Calculated properties

According to DFT-PBEsol, ordered AlP$_{0.75}$As$_{0.25}$ in P-4m2, no. 115 has a polycrystalline transverse sound velocity of 4.032 km s⁻¹ and a Debye characteristic temperature from elastic data of 484.0 K.

At the DFT-PBEsol level, Ta$_{2}$NbB$_{6}$ in R-3m, no. 166 shows a polycrystalline transverse sound velocity of 4.574 km s⁻¹ and a Debye characteristic temperature from elastic data of 722.1 K.

According to DFT-PBEsol, LiAg$_{3}$ in Pm-3m, no. 221 has a polycrystalline transverse sound velocity of 1.873 km s⁻¹ and a Debye characteristic temperature from elastic data of 248.8 K.

At the DFT-PBEsol level, cristobalite-type BPO$_{4}$ in I-4, no. 82 (biaxially strained by +0.5% in the (001) plane) shows a polycrystalline transverse sound velocity of 4.660 km s⁻¹ and a Debye characteristic temperature from elastic data of 688.1 K.

At the DFT-PBEsol level, BeZn$_{3}$Se$_{4}$ in P-43m, no. 215 shows a polycrystalline transverse sound velocity of 2.527 km s⁻¹ and a Debye characteristic temperature from elastic data of 305.0 K.

According to PET-OMAD-S (machine-learned potential), Hf$_{2}$VB$_{6}$ in R-3m, no. 166 has a polycrystalline transverse sound velocity of 4.702 km s⁻¹ and a Debye characteristic temperature from elastic data of 736.7 K.

At the PET-OMAD-S (machine-learned potential) level, Na3ScIn2S6 in C2/m shows a polycrystalline transverse sound velocity of 2.876 km s⁻¹ and a Debye characteristic temperature from elastic data of 347.6 K.

According to DFT-PBEsol, InAl$_{2}$N$_{3}$ in P3m1, no. 156 (biaxially strained by +3% in the (0001) plane) has a polycrystalline transverse sound velocity of 4.225 km s⁻¹ and a Debye characteristic temperature from elastic data of 600.7 K.

At the DFT-PBEsol level, InBr in Cmcm shows a polycrystalline transverse sound velocity of 1.355 km s⁻¹ and a Debye characteristic temperature from elastic data of 144.8 K.

At the DFT (LDA) level, ordered LiI$_{0.75}$Br$_{0.25}$ in Pm-3m, no. 221 shows a polycrystalline transverse sound velocity of 2.015 km s⁻¹ and a Debye characteristic temperature from elastic data of 233.2 K.

At the PET-OMAD-S (machine-learned potential) level, Cu4I3Cl in P-43m shows a polycrystalline transverse sound velocity of 1.681 km s⁻¹ and a Debye characteristic temperature from elastic data of 194.4 K.

At the DFT-PBEsol level, wurtzite BeO in P6$_{3}$mc, no. 186 (biaxially strained by -0.5% in the (0001) plane) shows a polycrystalline transverse sound velocity of 7.155 km s⁻¹ and a Debye characteristic temperature from elastic data of 1242 K. In the lab, unstrained BeO (wurtzite, P63mc) shows a transverse speed of sound of 7.279 km/s (298 K, Hill average of single-crystal elastic constants, ultrasonic pulse) and a Debye temperature of 1261.8 K (298 K, from elastic constants, Hill average of single-crystal constants, ultrasonic pulse).

At the PET-OMAD-S (machine-learned potential) level, Mg$_{4}$PbSi in P4/mmm, no. 123 shows a polycrystalline transverse sound velocity of 2.804 km s⁻¹ and a Debye characteristic temperature from elastic data of 321.9 K.

At the PET-OMAD-S (machine-learned potential) level, Li4Zn4As3P in P-43m shows a polycrystalline transverse sound velocity of 3.103 km s⁻¹ and a Debye characteristic temperature from elastic data of 401.1 K.

According to DFT (LDA), ordered Mg$_{0.5}$Zn$_{0.5}$Te in P-4m2, no. 115 has a polycrystalline transverse sound velocity of 1.866 km s⁻¹ and a Debye characteristic temperature from elastic data of 201.3 K.

At the DFT-PBEsol level, Cs$_{4}$ClF$_{3}$ in Pm-3m, no. 221 shows a polycrystalline transverse sound velocity of 1.469 km s⁻¹ and a Debye characteristic temperature from elastic data of 155.2 K.

According to DFT-PBEsol, Hf3NbB8 in P6/mmm has a polycrystalline transverse sound velocity of 4.846 km s⁻¹ and a Debye characteristic temperature from elastic data of 747.2 K.

According to DFT (r2SCAN), AlBPSb in P3m1 has a polycrystalline transverse sound velocity of 3.978 km s⁻¹ and a Debye characteristic temperature from elastic data of 486.6 K.

At the PET-OMAD-S (machine-learned potential) level, L12 Pd$_{3}$Au shows a polycrystalline transverse sound velocity of 1.680 km s⁻¹ and a Debye characteristic temperature from elastic data of 228.7 K.

At the DFT-PBEsol level, Al3SbAs2 in I-4m2 shows a polycrystalline transverse sound velocity of 2.989 km s⁻¹ and a Debye characteristic temperature from elastic data of 338.9 K.

At the DFT-PBEsol level, ordered In$_{0.5}$Al$_{0.5}$N in R3m, no. 160 (biaxially strained by +0.5% in the (0001) plane) shows a polycrystalline transverse sound velocity of 3.703 km s⁻¹ and a Debye characteristic temperature from elastic data of 524.1 K.

At the PET-OMAD-S (machine-learned potential) level, ordered Rb$_{0.5}$K$_{0.5}$MgF$_{3}$ in Fm-3m, no. 225 shows a polycrystalline transverse sound velocity of 3.523 km s⁻¹ and a Debye characteristic temperature from elastic data of 493.9 K.

According to PET-OMAD-S (machine-learned potential), La$_{2}$PTe in P4/mmm, no. 123 has a polycrystalline transverse sound velocity of 1.770 km s⁻¹ and a Debye characteristic temperature from elastic data of 191.5 K.

At the DFT-PBEsol level, tetragonal PbTiO3 in P4mm (-2% biaxial strain in the (001) plane) shows a polycrystalline transverse sound velocity of 2.305 km s⁻¹ and a Debye characteristic temperature from elastic data of 324.2 K. Experimentally, unstrained PbTiO3 (P4mm) has a Debye temperature of 337 K (polycrystal, calorimetric, specific heat).

At the PET-OMAD-S (machine-learned potential) level, Be4TeS3 in P-43m shows a polycrystalline transverse sound velocity of 3.953 km s⁻¹ and a Debye characteristic temperature from elastic data of 517.2 K.

According to PET-OMAD-S (machine-learned potential), B2 Mo$_{0.5}$W$_{0.5}$ has a polycrystalline transverse sound velocity of 2.680 km s⁻¹ and a Debye characteristic temperature from elastic data of 358.8 K.

At the DFT-PBEsol level, ZnSiN2 in R3m (-1.5% biaxial strain in the (0001) plane) shows a polycrystalline transverse sound velocity of 4.388 km s⁻¹ and a Debye characteristic temperature from elastic data of 672.6 K.

According to DFT-PBEsol, TiVRu2 in Fm-3m has a polycrystalline transverse sound velocity of 3.398 km s⁻¹ and a Debye characteristic temperature from elastic data of 474.6 K.

At the DFT-PBEsol level, Rb2O6IBr in R3m shows a polycrystalline transverse sound velocity of 1.866 km s⁻¹ and a Debye characteristic temperature from elastic data of 235.2 K.

According to DFT-PBEsol, ordered Sc$_{0.5}$Al$_{0.5}$N in R-3m, no. 166 (biaxially strained by -0.8% in the (0001) plane) has a polycrystalline transverse sound velocity of 6.302 km s⁻¹ and a Debye characteristic temperature from elastic data of 976.6 K.

At the PET-OMAD-S (machine-learned potential) level, VW$_{3}$ in Fm-3m, no. 225 shows a polycrystalline transverse sound velocity of 2.447 km s⁻¹ and a Debye characteristic temperature from elastic data of 331.1 K.

According to DFT-PBE, ordered RbI$_{0.5}$Br$_{0.5}$ in P4/mmm, no. 123 has a polycrystalline transverse sound velocity of 1.292 km s⁻¹ and a Debye characteristic temperature from elastic data of 117.7 K.